First-principles data

Q: What does PET-OMAD-S (machine-learned potential) give for SrCuSeF (P4/nmm)?
A: The volume is 18 Å³ per atom.
Experimentally, it has a volume of 18.25 Å³/atom (diffraction).

Q: What does DFT-r2SCAN give for TaSiCSn (No. 160)?
A: The volume is 17 Å³ per atom.

Q: What does SevenNet-l3i5 (machine-learned potential) give for Al<sub>5</sub>NAs<sub>3</sub>Sb (No. 8)?
A: The volume is 21 Å³ per atom.

Q: What does optPBE-vdW give for Nb3As (Pm-3n)?
A: The volume is 17 Å³ per atom.
In the lab, Nb3As (P42/n) shows a volume of 17.22 Å³/atom (diffraction).

Task: estimate the DFT-r2SCAN result for Fe<sub>7</sub>Co<sub>2</sub> (No. 162) (remark: doubtful: the cells may be in different spin or electronic states, so their differences needn't come from the stated change).
Answer: volume 10 Å³ per atom

Q: What does r2SCAN+D3(BJ)-ATM give for Al<sub>3</sub>GaBAs<sub>5</sub> (No. 160)?
A: The volume is 21 Å³ per atom.

Task: estimate the OFR2 result for GaAl<sub>2</sub>MgBa (No. 22).
Answer: volume 24 Å³ per atom

Q: What does DFT-r2SCAN give for CuTaHf (No. 129)?
A: The volume is 17 Å³ per atom.

Task: estimate the DFT (LDA) result for Sc<sub>2</sub>Se<sub>2</sub>Te (No. 71).
Answer: volume 25 Å³ per atom

Q: What does vdW-DF3-opt2 give for CaScCu2Al2 (P-3m1)?
A: The volume is 19 Å³ per atom.

Task: estimate the r2SCAN+SOC result for Mg<sub>3</sub>Rh<sub>2</sub>Ba (No. 191).
Answer: volume 22 Å³ per atom

Task: estimate the DFT-r2SCAN result for BiAg<sub>2</sub>AsO<sub>6</sub> (No. 5) ([100] axis strained uniaxially by +2.4%).
Answer: volume 14 Å³ per atom

Task: estimate the DFT-r2SCAN result for Bi<sub>2</sub>SnZn (No. 122) ([001] axis strained uniaxially by -1.5%).
Answer: volume 35 Å³ per atom

Q: What does DFT-r2SCAN give for Al<sub>2</sub>GaPSb<sub>2</sub> (No. 156)?
A: The volume is 26 Å³ per atom.

Q: What does DFT (LDA) give for AlAg<sub>2</sub>Ba (No. 166)?
A: The volume is 25 Å³ per atom.

Q: What does DFT (LDA) give for GaAl2PN2 (P3m1)?
A: The volume is 13 Å³ per atom.